We ran r²SCAN0 on LaFe4Sb12 (Im-3) and found that its a-axis length is 9.306 Å. When LaFe4Sb12 (Im-3) is measured, a = 9.14 Å (powder, X-ray diffraction).
We ran rVV10 on tetragonal Ba₄Ga₄SnSe₁₂ (P-42₁c, tetragonal) and found that its a-axis length is 13.878 Å and its unit cell dimension c is 6.547 Å. In experiments on it, a = 13.607, c = 6.51 Å (tetragonal).
We ran r²SCAN0 on C54-titanium disilicide and found that its a-axis length is 4.756 Å, its b-axis lattice constant is 8.190 Å and its unit cell dimension c is 8.445 Å. In the lab, TiSi2 (Fddd) shows a = 4.8, b = 8.268, c = 8.552 Å (diffraction, on the paper's own axes).
When C15 LuAl₂ is calculated with PBEsol, the a-axis length is 7.680 Å. When it is measured, a = 7.742 Å (powder XRD).
We ran revTPSS on orthorhombic titanium(III) oxybromide (Pmmn, orthorhombic) (remark: it relaxed far from the starting structure) and found that its a-axis length is 3.384 Å, its b-axis lattice constant is 4.081 Å and its unit cell dimension c is 9.752 Å. In the lab, it shows a = 3.485 Å (short in-plane axis, on the paper's own axes).
When cubic MgNi₃C (Pm-3m, cubic) is calculated with MS2, the a-axis length is 3.781 Å. Experiment gives it a = 3.812 Å (powder).
We ran LDA on antifluorite Be2B (Fm-3m) and found that its a-axis length is 4.506 Å. Experimentally, it has a = 4.661 Å (fluorite type).
We ran PBEsol on face-centered cubic iridium and found that its a-axis length is 3.830 Å. In experiments on Ir (Fm-3m), a = 3.84 Å.
When chalcopyrite copper aluminum selenide is calculated with SCAN, the a-axis length is 5.579 Å and the unit cell dimension c is 11.032 Å. Experimentally, CuAlSe2 (I-42d) has a = 5.61 Å (298 K).
When γ′-tetrairon mononitride (Pm-3m, cubic) is calculated with HSEsol, the a-axis length is 3.776 Å. Experiment gives Fe4N (Pm-3m) a = 3.8 Å (γ' (cubic)).
We ran PBE on Cs2TeI6 (Fm-3m) and found that its a-axis length is 12.084 Å. In the lab, Cs2TeI6 (Fm-3m) shows a = 11.72 Å (cubic).
We ran r²SCAN on rhombohedral calcium subnitride (R-3m, rhombohedral) and found that its a-axis length is 3.590 Å and its unit cell dimension c is 19.322 Å. Experimentally, it has a = 3.638 Å (anti-CdCl2 type).